Crystal; Symmetry; System; Theory; Remark; Result; observed
BaSrMg2Zn2P4; P21/m; -; r2SCAN+rVV10; -; "mass density 4.02 g cm⁻³; E_compound − E_competing phases 77 meV per atom; E_coh 3.46 eV/atom"; -
LaSi3O2; P-3m1; -; HSE06 hybrid DFT; -; calculated bandgap energy 1.3 eV; -
K4BeP2; R-3m; -; r2SCAN meta-GGA; -; calculated bandgap energy 1.6 eV; -
AgCuHgSiTe4; I-4; temperature: 300; Boltzmann equation in r2SCAN; -; "r2SCAN BTE lattice thermal conductivity at 300 K, averaged over x, y and z 0.95 W/m·K; lowest directional κ_L at 300 K (r2SCAN, phonon BTE) 0.95 W/m·K; r2SCAN Boltzmann-transport lattice thermal conductivity anisotropy (highest/lowest direction) at 300 K 1.02; mean ratio of phonon line width to phonon frequency at 300 K (DFT-BTE, r2SCAN) 4.70 %; r2SCAN BTE coherent share of κ_lat at 300 K 8.43 %"; -
Li2Ti3Pd2AuInAl2; P3m1; -; B3LYP; -; calculated bandgap energy 1.3 eV; -
Pt4TeSe3; P3m1; -; vdW-DF3-opt2; -; "mass density 11.17 g cm⁻³; E_compound − E_competing phases 75 meV per atom; D(E_F) 0.54 per eV per atom"; -
calcium selenide (CaSe); P63/mmc; -; r2SCAN meta-GGA; -; net magnetic moment μ 0.0 μB/atom; -
CaGeN2; Pca21; -; r2SCAN meta-GGA; -; "optical permittivity ε_opt 5.07; min ω_opt(Γ) 127 cm⁻¹; highest Γ-point phonon frequency including LO–TO splitting 845 cm⁻¹"; -
BiRhS; P213; temperature: 300; Boltzmann equation in r2SCAN+rVV10; -; "r2SCAN BTE lattice thermal conductivity at 300 K, averaged over x, y and z 29.63 W/m·K; lowest directional κ_L at 300 K (r2SCAN, phonon BTE) 29.63 W/m·K; r2SCAN Boltzmann-transport lattice thermal conductivity anisotropy (highest/lowest direction) at 300 K 1.00; mean ratio of phonon line width to phonon frequency at 300 K (DFT-BTE, r2SCAN) 0.50 %; r2SCAN BTE coherent share of κ_lat at 300 K 0.00 %"; -
Li2Pd2Be7B; R3m; spin-orbit: if heavy; r2SCAN meta-GGA; -; line resistivity at 8 nm linewidth and 300 K (square cross-section, r2SCAN with any spin-orbit coupling correction) 36.3 uOhm cm; -
TiPd5Hg2; P4/mmm; -; r2SCAN meta-GGA; -; enthalpy of formation -0.4 eV/atom; -
LiPaO3; R3c; -; r2SCAN meta-GGA; -; "mass density 7.20 g cm⁻³; E_compound − E_competing phases 46 meV per atom; E_coh 6.63 eV/atom"; -
Na4TeO5; P-1; -; r2SCAN, without spin-orbit coupling, over all directions; -; effective mass of electrons 0.48 m0; -
In3Se4; P-3m1; -; r2SCAN+rVV10; -; "mass density 5.42 g cm⁻³; E_coh 3.27 eV/atom; D(E_F) 0.464 per eV per atom"; -
RaNiO3; R-3m; -; r2SCAN meta-GGA; -; V/N 13 Å^3/atom; -
PrNiO3; Pnma; -; r2SCAN meta-GGA; 4f moments left out; net magnetic moment μ 0.2 μB/atom; -
HgSnAs2(211) surface; I-42d; -; r2SCAN meta-GGA; -; surface energy 0.5 J m-2; -
half-Heusler ZrCoBi; -; -; strained cells' stresses (r2SCAN); -; longitudinal elastic constant supplied to AMSET 224 GPa; -
LaScP2O2N4; C2/c; -; HSE06 hybrid DFT; -; V/N 12 Å^3/atom; -
PF3·2HF; P1; -; the Bethe-Salpeter equation for an X-ray absorption spectrum (on r2SCAN's bands); -; P K-edge XANES first-peak cross section (BSE) 1.24 Mb; -
B4As3P; P-4m2; -; HSE06 hybrid DFT; -; enthalpy of formation -0.2 eV/atom; -
BiSbS3; Pnma; -; r2SCAN+D4; -; net magnetic moment μ 0.0 μB/atom; -
SrMgZnN2; P-3m1; -; r2SCAN meta-GGA; -; enthalpy of formation -0.7 eV/atom; -
rock-salt InAs; Fm-3m; -; r2SCAN meta-GGA; -; V/N 23 Å^3/atom; InAs (F-43m): volume = 27.79 Å³/atom (diffraction)